{"compound": "Li2Co3NbO8", "space_group": "P63mc", "system": "+1.2% [11-20] uniaxial strain", "method": "PET-OMat-S (machine-learned potential)", "volume [Å³ per atom]": 10}
{"compound": "YGaO3", "space_group": "C2/m", "method": "DFT (PBE)", "volume [Å³ per atom]": 13}
{"compound": "WMo3S8", "space_group": "Imm2", "system": "+1.5% [100] uniaxial strain", "method": "PET-OMat-S+D3(BJ) (machine-learned potential)", "volume [Å³ per atom]": 18}
{"compound": "LiScVS4", "space_group": "P2/m", "method": "SevenNet-l3i5 (machine-learned potential)", "volume [Å³ per atom]": 19}
{"compound": "antiperovskite La3AlC", "system": "-3% (001) biaxial strain", "method": "PET-MAD-S 1.6 (machine-learned potential)", "volume [Å³ per atom]": 26}
{"compound": "NaLaHf2O6", "space_group": "I-42m", "system": "+2% uniaxial strain along [001]", "method": "DFT (PBEsol)", "volume [Å³ per atom]": 13}
{"compound": "W2AlN3", "space_group": "Immm", "system": "under an applied pressure of 8 GPa", "method": "DFT (PBE)", "volume [Å³ per atom]": 9}
{"compound": "CrMnSi2", "space_group": "P21", "system": "+3% [010] uniaxial strain", "method": "DFT (PBE)", "volume [Å³ per atom]": 12}
{"compound": "Ni2Cu3Al3", "space_group": "P4mm", "system": "at 10 GPa", "method": "DFT (PBEsol)", "volume [Å³ per atom]": 12}
{"compound": "BaPbZr2O6", "space_group": "Pmm2", "system": "+1% [001] uniaxial strain", "method": "DFT (PBEsol)", "volume [Å³ per atom]": 15}
{"compound": "smithsonite (zinc(II) carbonate)", "space_group": "R-3c", "method": "SevenNet-l3i5 (machine-learned potential)", "volume [Å³ per atom]": 10, "experiment": "volume 9.39 Å³/atom (diffraction)"}
{"compound": "YSc2GaN4", "space_group": "Cm", "method": "DFT (PBEsol)", "volume [Å³ per atom]": 12}